DFT results

[r2SCAN+rVV10] LaBi3Te6 (P21/m): energy of formation = -0.6 eV per atom
[r2SCAN+rVV10] Y12Ni6In (Im-3): shear modulus = 30 GPa, Young's modulus = 78 GPa
[r2SCAN+rVV10] BaZnOTe (P63mc): net moment = 0.0 μB per atom
[r2SCAN+rVV10] As2Se2S (C2/m): energy of formation = -0.1 eV per atom
[r²SCAN] cubic SrZrO3: density = 5.28 g/cm³, energy above competing phases = 51 meV/atom, cohesive energy = 6.74 eV/atom [measured: density 5.48 g/cm³ (cubic, theoretical density)]
[r²SCAN] Sc2W3Ge4 (Pnma): bulk modulus = 171 GPa
[r2SCAN, against HSE06's band edges] Si19Te8 (R3c), Ga at the Si position: defect's donor level, below the conduction-band bottom = 1.06 eV, defect's acceptor level, above the valence-band top = 0.35 eV, defect's deepest level, from the nearer band edge = 0.35 eV
[r²SCAN] Ti3AuO (Pm-3m): density = 8.51 g/cm³, energy above competing phases = -37 meV/atom, cohesive energy = 5.46 eV/atom, states at Fermi level = 0.65 per eV per atom
[HSE06+D3] zinc-blende AlP: calculated band gap = 2.2 eV [measured: band gap 2.42 eV (cubic)]
[r²SCAN] ScTe5 (Cmcm): energy of the cheapest swap of two unlike atoms = 1.61 eV
[r²SCAN] Ba2Cu2O3 (C2/m): energy of formation = -1.8 eV per atom
[r²SCAN] Ba2Sc2O5 (Ima2): calculated least direct gap = 3.22 eV
[r2SCANh] RhBe8Sn3Si4As16 (I-4): net moment = 0.0 μB per atom
[r2SCAN+U] Mn2VO5 (Pnma): net moment = 0.5 μB per atom
[r²SCAN] Mo3Si4 (I4/mmm): density = 6.94 g/cm³, energy above competing phases = 34 meV/atom, cohesive energy = 5.49 eV/atom, states at Fermi level = 0.24 per eV per atom
[r2SCAN+rVV10] TmAgTe2 (P3m1), neutral vacant Te site, in the tellurium-rich limit: defect formation energy = 1.9 eV
[r2SCAN+rVV10] Sc2MoO6 (P321), (10-10) surface plane, against: CdTe (remark: a learned potential puts a cut that couldn't be used 0.10 J/m² lower): semilocal ionisation energy = 8.41 eV, semilocal electron affinity = 5.73 eV
[r²SCAN] Rh5Pt2 (I4/mmm): density = 15.14 g/cm³, energy above competing phases = 14 meV/atom, cohesive energy = 5.52 eV/atom, states at Fermi level = 1.39 per eV per atom
[RPBE] Nb5Os (Cmmm), (001) surface (remark: on the Nb side of (001), next to Nb): barrier to splitting adsorbed N2 in RPBE = 0.92 eV, energy of N2's fragments side by side in RPBE = -3.56 eV
[HSE06] Na2Si2O5 (Pna21): calculated band gap = 6.4 eV
[r2SCAN+rVV10] Y3GaC (Pm-3m): density = 5.10 g/cm³, energy above competing phases = 9 meV/atom, cohesive energy = 5.37 eV/atom, states at Fermi level = 0.07 per eV per atom
[r²SCAN] Y4Ni3Zn (Pm): bulk modulus = 76 GPa
[r2SCAN+U] Rh2O3(II)-type Fe2O3: largest atomic moment = 3.90 μB, magnetisation = 0.00 T, lead of parallel spins over the best other order = -215 meV per magnetic atom [measured: Fe2O3 (α, corundum, R-3c): ordered moment 5 μB (for Fe, approximate, neutron diffraction); Fe2O3 (γ): saturation magnetisation 0.478 T (298 K)]
[r2SCAN+rVV10] HfWO4 (Cmmm) (remark: the magnetic order is undecided): net moment = 0.0 μB per atom
[HSE06] Mg14CdZnO16 (P4/mmm): calculated band gap = 4.6 eV
[the study of doping limits (r2SCAN+rVV10, against HSE06's band edges)] ZnAlON (Pmc21): p-type doping limit above the valence-band top = 1.52 eV
[r²SCAN] Ca3Y4S8 (R-3m): net moment = 0.0 μB per atom
[r²SCAN] Sr5Bi2O2 (P4/mmm), (101) surface plane (remark: may be polar): surface energy = 0.8 J/m²
[r²SCAN] CeAg2In (Fm-3m): volume = 23 Å³ per atom [measured: volume 22.45 Å³/atom (diffraction)]
[r²SCAN] V4Mo3Al (P4/mmm): shear modulus = 70 GPa, Young's modulus = 189 GPa
[r2SCAN+rVV10] K2SnO2 (P-1): net moment = 0.0 μB per atom
[r²SCAN] Sr2NiWO6 (I4/m): net moment = 0.0 μB per atom